Simulation summary

[HSE06+D3] NbS3-I (P-1): calculated min. direct gap = 1.30 eV, density = 4.36 g cm⁻³, formation energy with respect to competing phases = -44 meV atom⁻¹; vs experiment: density = 4.143 g/cm³ (distorted ZrSe3 type); NbS3 (type II, P21/m): band gap = 0.38 eV (Peierls (CDW) gap 2Δ, below the Peierls transition, resistivity)
[HSE06 hybrid DFT] skippenite (Bi₂TeSe₂) (R3̄m): calculated min. direct gap = 1.40 eV; vs experiment: Bi2TeSe2 (alloy, R-3m): band gap = 0.25 eV (ARPES at 10-80 K)